LuNi2F8 (space group I-42m) / DFT (r2SCAN) / magnetization M: 0.5 Bohr magnetons per atom
C2PbSn (space group No. 156) / DFT (PBEsol) (remark: doubtful) / c44: 61.82 GPa / Poisson's ratio from the Hill-averaged bulk and shear moduli: 0.243 / polycrystalline longitudinal elastic wave velocity v_l: 4.963 km s⁻¹ / S-wave velocity of the polycrystalline material: 2.891 km s⁻¹ / Debye temperature Θ_D from the average sound velocity: 370.9 K
Au2Br2ClCu (space group No. 156) / DFT-LDA (remark: doubtful) / electronic density of states near the Fermi level (within about 0.2 eV): 0.309 states/eV per atom
La2O2Se (space group No. 164), +1% equibiaxial strain in (10-10) / DFT (r2SCAN) / V/N: 21 Å3/atom [measured: unstrained La2O2Se (P-3m1): volume 20.44 Å³/atom (diffraction)]
ZrTaNbN3 (space group Amm2), -0.75% uniaxial strain along [100] / DFT (PBEsol) / V/N: 11 Å3/atom
B20 MnSi (space group No. 198) / DFT (PBEsol) / magnetization M: 0.5 Bohr magnetons per atom [measured: saturation moment per atom 0.2 μB (B20, spontaneous moment per Mn; helimagnetic in zero field)]
δ-MoN (space group No. 186), uniaxial strain ε = +0.5% along [0001] / DFT (PBE) / V/N: 10 Å3/atom [measured: unstrained MoN (P63mc): volume 10.01 Å³/atom (diffraction)]
L10 MnGa (space group P4/mmm), at 9 GPa / DFT-LDA / V/N: 12 Å3/atom
4H-Ag (space group P63/mmc) / GFN1-xTB (tight binding) / V/N: 19 Å3/atom [measured: volume 18.04 Å³/atom (diffraction)]
PtSe2Te2Ti (space group No. 6) / PBE+D3(BJ) / a-axis lattice constant: 5.946 Å / b-axis length: 3.733 Å / unit-cell edge length c: 6.146 Å / density ρ: 7.986 g/cm^3 / average nearest-neighbour interatomic distance: 2.579 Å / lattice parameter β (conventional cell): 90.63 °
Co6InO8Tl (space group No. 87) / PBE+U / V/N: 13 Å3/atom
wurtzite AlN, +0.5% equibiaxial strain in (10-10) / MS2 / electron effective mass m*: 0.29 mₑ
ordered SnS0.5Se0.5, nanosheet / HSE06@PBE / calculated band gap: 1.6 eV
ZnSiO3 (space group R32), -3% uniaxial strain along [0001], other dimensions held / DFT (PBEsol) / average nearest-neighbour interatomic distance: 1.823 Å / d_min(Si–first shell): 1.775 Å / distance from Si to its farthest first-shell neighbor: 1.828 Å
2H-AsGa, (0001) in-plane biaxial strain of +2.4%, no out-of-plane cell relaxation / PBE+D3(BJ) / lowest zone-center optical phonon frequency (negative if imaginary): 53.74 cm⁻¹
ordered Ga0.75Al0.25N (space group No. 6), -2.25% equibiaxial strain in (001) / DFT (PBEsol) / distance from Ga to its farthest first-shell neighbor: 1.949 Å / lattice strain perpendicular to the (001) planes: 1.526 %